{"formula": "ScY2AlN4", "sg": "#82", "xc": "LDA", "calculated energy band gap [eV]": 2.06}
{"formula": "Nb2Zr4B3C", "sg": "#5", "xc": "r2SCAN", "calculated energy band gap [eV]": 0.00}
{"formula": "PbTe", "sg": "P63/mmc", "xc": "HSE06", "calculated energy band gap [eV]": 0.41, "expt.": "PbTe (cubic, Fm-3m): band gap = 0.29 eV (300 K)"}
{"formula": "BaNiAs2", "sg": "#63", "xc": "r2SCAN", "calculated energy band gap [eV]": 0.00}
{"formula": "InB3Sb2As2", "sg": "Amm2", "case": "-4.5% biaxial strain in the (001) plane", "xc": "PBEsol", "calculated energy band gap [eV]": 0.00}
{"formula": "moissanite-6H (SiC)", "xc": "HSE06", "calculated energy band gap [eV]": 2.94, "expt.": "band gap = 3.0 eV (6H, 298 K)"}
{"formula": "KLa2NbO6", "sg": "#12", "case": "+3% biaxial strain in the (010) plane", "xc": "HSE06", "calculated energy band gap [eV]": 5.21}
{"formula": "chalcopyrite AgAlSe2", "sg": "I-42d", "case": "at 0.5 GPa", "xc": "PBEsol+D3(BJ)", "calculated energy band gap [eV]": 1.18, "expt.": "AgAlSe2 (I-42d) at ambient pressure: band gap = 2.55 eV"}
{"formula": "NaCaLuH6", "sg": "#174", "case": "-1% biaxial strain in the (0001) plane", "xc": "r2SCANh", "calculated energy band gap [eV]": 4.25}
{"formula": "Ba2FeWO6", "sg": "Fm-3m", "xc": "PBEsol+DMFT", "calculated energy band gap [eV]": 1.14}
{"formula": "GeSi5C2", "sg": "#25", "case": "+3.6% uniaxial strain along [100]", "xc": "r2SCAN", "calculated energy band gap [eV]": 0.00}
{"formula": "TiAgAl3", "sg": "P3m1", "case": "on the lattice of TiCuAl3", "xc": "PBEsol", "calculated energy band gap [eV]": 0.00}
{"formula": "MgZn4SeTe4", "sg": "#44", "xc": "r2SCAN+D3(BJ)", "calculated energy band gap [eV]": 1.89}
{"formula": "Li2BaCaSb2", "sg": "#164", "xc": "HSE06", "calculated energy band gap [eV]": 0.87}
{"formula": "NbIrSi2", "sg": "#26", "xc": "PBEsol+DMFT", "calculated energy band gap [eV]": 0.00}
{"formula": "HfWN", "sg": "#157", "xc": "LDA", "calculated energy band gap [eV]": 0.00}
{"formula": "ScInZnSe3", "sg": "#63", "case": "+1% biaxial strain in the (010) plane", "xc": "HSE06", "calculated energy band gap [eV]": 1.87}
{"formula": "WFe5", "sg": "#189", "xc": "HSE06", "calculated energy band gap [eV]": 0.00}
{"formula": "BaSrPtO3", "sg": "C2/m", "xc": "HSE06", "calculated energy band gap [eV]": 2.12}
{"formula": "BaCuAgSnS3Se", "sg": "P1", "xc": "GW (G0W0@r2SCAN)", "calculated energy band gap [eV]": 1.67}
{"formula": "Sr2AlNbO6", "sg": "#87", "xc": "WC", "calculated energy band gap [eV]": 3.10}
{"formula": "MgCdGe2As4", "sg": "#82", "case": "at 1 GPa", "xc": "r2SCAN", "calculated energy band gap [eV]": 0.82}
{"formula": "Sr2MgS3", "sg": "P-3m1", "xc": "r2SCAN0+SOC", "calculated energy band gap [eV]": 4.39}
{"formula": "Hf2PbGeO8", "sg": "Cmm2", "case": "on the lattice of Hf2SnGeO8", "xc": "mBJ", "calculated energy band gap [eV]": 2.91}